Simulation summary

formula; symmetry; case; functional; remark; result; expt.
Ba2MoWO6; Fm-3m, #225; -; BLYP; -; "DOS within ~0.2 eV of EF 0.332 states/eV per atom; spin polarization ratio near the Fermi energy 11.21 %; maximum site-projected spin moment 1.244 μ_B"; -
TiSiP; P4/nmm, #129; under uniaxial strain of +1.5% in the [110] direction; DFT-HSE06; -; DOS within ~0.2 eV of EF 0.269 states/eV per atom; -
VPO5; P42/mbc; -1% uniaxial strain along [001]; evGW0@r2SCAN; -; theoretical E_gap 4.49 eV; -
TaMoCo3Cu; R3m; -; MACE-MPA-0 (machine-learned potential); without LO-TO splitting; top zone-centre optical mode 357 cm^-1; -
Ca2WInO6; Fm-3m; at 2 GPa; DFT-PBEsol; -; volume 12.8 Å³/atom; -
Cu2HgTiSe2Te2; C2; -; DFT-HSE06; -; theoretical direct band gap 1.035 eV; -
USb2; Pa-3; -; DFT (LDA); doubtful: it includes the strain energy of another functional's geometry; structural energy difference relative to the Pnma form 566.5 meV/atom; -
CrIr2Rh; P4/mmm, #123; -; PET-OMat-S (machine-learned potential); -; lowest Γ-point phonon frequency excluding acoustic modes (imaginary reported as negative) 113.7 cm^-1; -
HfRuGe; Pnma, #62; (100) biaxial strain, ε = -0.5%; DFT-r2SCAN; -; "cell length a 6.459 Å; unit-cell parameter b 4.116 Å; lattice parameter c 7.372 Å; mass per unit volume 11.94 g/cm³; average nearest-neighbor distance ⟨dNN⟩ 2.584 Å; shortest bond length from Ru to its first coordination sphere 2.464 Å"; -
ε-iron monosilicide; -; under uniaxial strain of +3% in the [110] direction, other dimensions fixed; DFT-PBEsol; -; "E_strain 12.24 meV/atom; longitudinal stress in uniaxial tension (+) or compression (−) 11.89 GPa"; -
zinc-blende MgSe; F-43m; -; mTASK; -; theoretical direct band gap 5.730 eV; band gap = 4.0 eV (zincblende)
Sc3RuRh2Ga3; P-62m; -; MS-B86bl; doubtful; DOS within ~0.2 eV of EF 0.710 states/eV per atom; -
AgBiTe2 (silver bismuth telluride); P4/mmm, #123; -; r2SCAN+rVV10; -; volume 29.4 Å³/atom; AgBiTe2 (P-3m1): volume = 29.89 Å³/atom (diffraction)
Li2O8IBr; I-4m2, #119; -; DFT-PBEsol; -; "lowest Γ-point phonon frequency excluding acoustic modes (imaginary reported as negative) 27.92 cm^-1; mean electronic dielectric constant ε∞ 2.807; n_avg (long-wavelength limit, mean over directions) 1.675; double refraction (ne − no) -0.009"; -
Ni2S3 (nickel(III) sulfide); R-3, #148; same cell size and shape as Ni2Se3; vdW-DF3-opt1; -; DOS within ~0.2 eV of EF 0.647 states/eV per atom; -
AlIn5P4Sb2; Cm; -; MACE-MPA-0 (machine-learned potential); without LO-TO splitting; top zone-centre optical mode 398 cm^-1; -
LaPd2Zn2; I4/mmm, #139; -; DFT-HSE06; -; volume 19.7 Å³/atom; -
Ca2Ni6SnC; R-3m, #166; (0001) biaxial strain, ε = +2.4%; DFT-r2SCAN; -; "cell length a 5.473 Å; lattice parameter c 17.75 Å; mass per unit volume 6.090 g/cm³; average nearest-neighbor distance ⟨dNN⟩ 2.171 Å; shortest bond length from C to its first coordination sphere 1.903 Å; distance from C to its farthest first-shell neighbor 1.903 Å"; -
K2Au2SnTe4; C222, #21; -; DFT-PBEsol; -; theoretical E_gap 0.00 eV; -
In3Al2P3Sb2; Imm2, #44; under uniaxial strain of +1% in the [100] direction; evGW0@r2SCAN; -; theoretical E_gap 1.19 eV; -
Ca3Ta2O3Se4; P63, #173; -; vdW-DF-cx; doubtful: it includes the strain energy of another functional's geometry; formation energy -2.06 eV/atom; -
MgZn4SSe4; R3m, #160; (10-10) biaxial strain, ε = +0.75%; DFT-r2SCAN; -; volume 22.9 Å³/atom; -
MnCoZn2; I4/mmm; at 3 GPa; DFT-r2SCAN; -; volume 12.5 Å³/atom; -
LiIrNiGa; F-43m, #216; -; r2SCAN-L; -; theoretical E_gap 0.00 eV; -
L12 Ni3Ge; Pm-3m, #221; -; PET-OMat-S (machine-learned potential); -; volume 11.4 Å³/atom; -
CaSn4Se5; R-3m, #166; shear strain of +1.2% between the [0001] and [11-20] directions; DFT-PBEsol; -; "E_strain 0.575 meV/atom; σ_shear 0.581 GPa"; -
BaTiSe3 (barium titanium selenide); P3m1, #156; -; optB88-vdW; -; volume 27.5 Å³/atom; -
PbNi2F6; P-31m; -; DFT-r2SCAN; -; formation energy -2.36 eV/atom; -
C11b Cr2Al; I4/mmm, #139; P = 2 GPa; optB88-vdW; -; volume 12.3 Å³/atom; -
C5H5Cl3Ti; P21/m, #11; P = 1.5 GPa; r2SCAN+D3(BJ); -; "distance from Ti to its farthest first-shell neighbor 2.341 Å; ΔV/V -9.348 %"; -
YAu4Ga; Cmmm, #65; -; DFT-r2SCAN; -; formation energy -0.50 eV/atom; -
Mg2ZrRh4Ge; P4/mmm, #123; -; DFT-PBEsol; -; "elastic constant C33 220.4 GPa; elastic constant C44 78.38 GPa; ν (Hill average) 0.325; polycrystalline longitudinal sound velocity 5.497 km/s; shear sound speed (polycrystalline) 2.799 km/s; θD^el 380.6 K"; -